Simulation summary

According to DFT-LDA, a (10$\bar{1}$0)-oriented surface of 6H-zinc sulphide in P6$_{3}$mc, No. 186 (film thickness 7.8 Å) has a calculated smallest valence-to-conduction band gap at the same k-point of 0.677 eV. In the lab, bulk ZnS (6H, P63mc) shows a band gap of 3.84 eV.
At the rev-vdW-DF2 level, a (11$\bar{2}$0)-oriented surface of ordered CdS$_{0.5}$Se$_{0.5}$ in R3m, No. 160 (film thickness 8.4 Å) (remark: doubtful: it includes the strain energy of another functional's geometry) shows a surface energy γ of 0.44 J/m².
According to DFT (PBEsol), the (110) surface of tetragonal LaC2 in I4/mmm (11.0 Å film) has a surface energy γ of 0.65 J/m².
According to r2SCAN0, a neutral interstitial O atom (O$_{\mathrm{i}}$) in GaAl$_{5}$P$_{6}$ in P1, No. 1 (48-site supercell) has a calculated largest eigenvalue gap in the neighborhood of the Fermi level of 3.387 eV and a calculated gap between the highest occupied and lowest unoccupied levels of 3.387 eV.
According to revPBE, the (111) surface of AuCu3-type ScIn3 in Pm-3m (7.7 Å film) has a work function Φ of 3.88 eV.
At the DFT (PBE) level, a (11$\bar{2}$0)-oriented surface of In$_{4}$NP$_{3}$ in R3m, No. 160 (film thickness 8.1 Å) shows an ionisation energy of 5.27 eV.
At the MACE-MPA-0+D3(BJ) (machine-learned potential) level, a 2D slab of ordered Hf$_{0.5}$Zr$_{0.5}$S$_{2}$ in C2/m, No. 12 (2 ML) shows a cleavage energy of 0.40 J/m².
At the DFT (PBE) level, Al replacing Cu (Al$_{\mathrm{Cu}}$) in CuCr$_{2}$Se$_{4}$ in I4$_{1}$/amd, No. 141 (substitution level 1/4) shows an a of 7.406 Å, a lattice constant c of 10.46 Å, an average distance from the impurity site to the 4 nearest atoms of 2.426 Å and a relative variation of the volume per atom of 1.847 %.
According to DFT (PBE), a (100)-oriented surface of indium bismuthide in P4/nmm, No. 129 (film thickness 12.2 Å) (remark: doubtful: it includes the strain energy of another functional's geometry) has a surface energy γ of 0.35 J/m².
At the PET-MAD-S 1.6 (machine-learned potential) level, TaNbN in P4/nmm, No. 129 shows a V/N of 13.0 Å3/atom.
At the rev-vdW-DF2 level, a sheet of ZnSnS2 in R3m (1 layer) shows an average nearest-neighbor distance of 2.439 Å, a thickness d from the bottommost to the topmost atom of 4.789 Å and an a of 3.841 Å.
According to DFT (PBEsol), a (001)-oriented surface of Cd$_{2}$P$_{3}$I in C2/c, No. 15 (film thickness 11.1 Å) (remark: doubtful: the gap is so narrow that the bands may be crossed or inverted) has a calculated smallest valence-to-conduction band gap at the same k-point of 0.177 eV. Measurements on bulk Cd2P3I (Cc) find a band gap of 1.83 eV.
At the DFT (PBEsol) level, Cr2VO4 in Fd-3m shows a density of states within about 0.4 eV of the Fermi energy of 0.507 states/eV per atom, a degree of spin polarisation around E$_{F}$ of 53.48 % and a max. atomic spin moment m$_{s}$ of 2.868 μB.
At the SevenNet-l3i5 (machine-learned potential) level, C replacing N (C$_{\mathrm{N}}$) in wurtzite indium nitride ((0001)-oriented, in-plane biaxial strain of -1.5%, 1 of 18 sites doped) shows a substitution energy E$_{sub}$ of 2.29 eV.
At the DFT (PBE) level, rocksalt niobium monocarbide in Fm$\bar{3}$m, No. 225 shows an a of 4.483 Å, a density ρ of 7.736 g/cm3, an average nearest-neighbor distance of 2.241 Å and a mean Nb–neighbor distance (6 nearest neighbors) of 2.241 Å. Experiment gives it a = 4.469 Å (NaCl type, 293 K) and a density of 7.82 g/cm³ (cubic, theoretical (fully dense)).
According to DFT-LDA, Ge replacing Sb (Ge$_{\mathrm{Sb}}$) (7-fold site) in Ir3Ge7-type molybdenum antimonide (substitution level 1/28) (remark: doubtful) has a density of states within about 0.4 eV of the Fermi energy of 0.729 states/eV per atom.
At the DFT (PBE) level, TiB in Pnma shows an a of 6.115 Å, a unit-cell edge length b of 3.053 Å, a lattice constant c of 4.567 Å, a density ρ of 4.572 g/cm3, an average nearest-neighbor distance of 2.083 Å and a shortest interatomic distance of 1.811 Å. Experimentally, TiB (Pnma) has a = 6.14, c = 4.57 Å (polycrystal, Debye-Scherrer X-ray powder diffraction, on the paper's own axes) and a density of 4.57 g/cm³.
At the DFT (PBE) level, a (11$\bar{2}$0)-oriented surface of NaSnP in P6$_{3}$mc, No. 186 (film thickness 5.9 Å) shows an electron affinity χ of 3.21 eV.
According to DFT (PBEsol), La replacing Ba (La$_{\mathrm{Ba}}$) (12-fold site) in Ba$_{3}$SrNb$_{2}$O$_{9}$ in P$\bar{3}$m1, No. 164 (substitution level 1/6) has an a of 5.878 Å, a lattice constant c of 7.683 Å, an average distance from the impurity site to the 12 nearest atoms of 2.844 Å and a relative variation of the volume per atom of -1.220 %.
At the r2SCAN+D3(BJ) level, a sheet of delta-GaSe in P63mc (1 layer) shows an average nearest-neighbor distance of 2.446 Å, a thickness d from the bottommost to the topmost atom of 4.755 Å and an a of 3.752 Å.
According to MACE-MPA-0 (machine-learned potential), ordered Ge$_{0.75}$Si$_{0.25}$ in P3m1, No. 156 has a V/N of 22.7 Å3/atom.
At the SevenNet-0 (machine-learned potential) level, SnGe$_{2}$ZnO$_{4}$ in Pmm2, No. 25 (remark: doubtful: it includes the strain energy of another functional's geometry) shows an E$_{mix}$ (ref. Sn$_{3}$ZnO$_{4}$ and Ge$_{3}$ZnO$_{4}$, both Pmm2) of 34.01 meV/atom.
At the PW91 level, Mg6AsP3 in R-3m shows a V/N of 22.3 Å3/atom.
According to HSE06 hybrid DFT, the (11-20) surface of LaLuO3 in P3m1 (3.8 Å film) has a calculated smallest valence-to-conduction band gap at the same k-point of 4.272 eV. In experiments on bulk LaLuO3 (perovskite, Pnma), the optical gap is 5.6 eV.